Computed values

1. Hf2Ir (I4/mcm): MACE-MPA-0 (machine-learned potential) heat of formation -0.70 eV/atom
2. ordered Sn0.5Ge0.5S0.5Se0.5 (R3m): PET-OMat-S (machine-learned potential) heat of formation -0.32 eV/atom
3. ZrRuPtSi2 (I-4m2): GGA-PBEsol heat of formation -0.92 eV/atom
4. Zr2VCN2 (P-3m1): GGA-PBE (remark: doubtful: it includes the strain energy of another functional's geometry) heat of formation -1.17 eV/atom
5. B2 RuTi: PET-OMat-S (machine-learned potential) heat of formation -0.75 eV/atom [lab value: formation enthalpy = -154 kJ/mol, or -0.7981 eV/atom (calorimetry)]
6. PbAl2C2 (P-3m1): r²SCAN heat of formation 0.27 eV/atom
7. GaAlP2 (P3m1): PBEsol+D3(BJ) heat of formation -0.42 eV/atom
8. HfNbTiN3 (I4mm): GGA-PBEsol heat of formation -1.65 eV/atom
9. ordered AlSb0.25As0.75 (I-42m): r2SCAN+D3(BJ) heat of formation -0.49 eV/atom
10. YRu2Si2 (I4/mmm): optB88-vdW heat of formation -0.86 eV/atom
11. HfTa2C3 (P-3m1): PET-OMat-S (machine-learned potential) heat of formation -0.80 eV/atom
12. HfZrTiN3 (I4mm): GGA-PBEsol heat of formation -1.93 eV/atom
13. ordered Cd0.5Zn0.5S (P3m1): GGA-PBEsol heat of formation -0.69 eV/atom
14. PbGaSiH (P3m1): r²SCAN (remark: doubtful: it relaxed to a cell whose proportions differ from the given one's by over 8%) heat of formation 0.28 eV/atom
15. NaZnP (F-43m): PET-OMat-S (machine-learned potential) heat of formation -0.27 eV/atom
16. Mo2ZrCN2 (P3m1): GGA-PBE (remark: doubtful: it includes the strain energy of another functional's geometry) heat of formation -0.54 eV/atom
17. MgPbSnSe3 (P3m1): GGA-PBEsol heat of formation -0.71 eV/atom
18. CuAl (P4/mmm): MACE-MPA-0 (machine-learned potential) (remark: doubtful: it relaxed to a cell whose proportions differ from the given one's by over 8%) heat of formation -0.16 eV/atom [lab value: CuAl (η2, C2/m): formation enthalpy = -39.9 kJ/mol]
19. W3Ni (Pm-3m): LDA heat of formation 0.15 eV/atom
20. HfTaC (P3m1): LDA heat of formation -0.63 eV/atom
21. A15 Nb3Sn (Pm-3n): PET-OMAD-S (machine-learned potential) heat of formation -0.22 eV/atom [lab value: NbSn0.3333 (alloy, Pm-3n): formation enthalpy = -21.59 kJ/mol (298 K, Knudsen effusion mass spectrometry at high temperature)]
22. L21 ScNi2Sn: MACE-MPA-0 (machine-learned potential) heat of formation -0.56 eV/atom
23. BaCu2O2 (I4/mmm): r²SCAN (remark: doubtful) heat of formation -1.16 eV/atom
24. Ru3Cu (P-6m2): MACE-MPA-0 (machine-learned potential) heat of formation 0.15 eV/atom